First-principles data

In7PSb6 in I-4m2 | SOGGA11 | formation energy: 0.03 eV per atom
IrSF in P3m1 | optB86b-vdW | formation energy: -0.90 eV per atom
Zr2N2O in I4/mmm | LDA | calculated band gap: 1.52 eV
AlInAg2Se4 in I-4 | r²SCAN | lowest optical phonon at the zone centre (negative if imaginary): 25.38 cm⁻¹ | mean lattice thermal conductivity at 300 K: 0.811 W/(m K) | lattice thermal conductivity across the c axis at 300 K: 0.845 W/(m K) | mean lattice thermal conductivity at 300 K with a single isotope of each element: 0.812 W/(m K)
SrPdH6 in R-3m | RPA@r²SCAN | formation energy: -0.23 eV per atom
CaPbSe2 in P4/mmm | LDA | formation energy: -1.30 eV per atom
CuBaAs2 in Cmcm, -1.5% isotropic strain within the (001) plane | r²SCAN | longest distance from Cu to its first shell of neighbours: 2.555 Å | strain normal to the (001) plane: 1.101 %
lanthanum yttrium oxide in P-6m2 | HSE06 | formation energy: -3.45 eV per atom
SrLiP in P-6m2 | PBEsol+D3(BJ) (remark: doubtful) | mean electronic relative permittivity: 8.551 | long-wavelength refractive index (mean over directions): 2.924
LuNaO2 in P6_3/mmc, P = 6 GPa | GGA-PBEsol | volume: 12.4 Å³ per atom
ZrGeO4 in I41/a, -1.5% biaxial strain in the (001) plane | PET-MAD-S 1.6 (machine-learned potential) (remark: without LO-TO splitting) | highest zone-center phonon frequency: 811 cm⁻¹ [lab value: unstrained ZrGeO4 (I41/a): highest zone-centre phonon 802 cm⁻¹ (powder, Raman spectroscopy)]
Mo2WSe2Te4 in P3m1, -2% isotropic strain within the (0001) plane | HISS | calculated smallest direct gap: 1.144 eV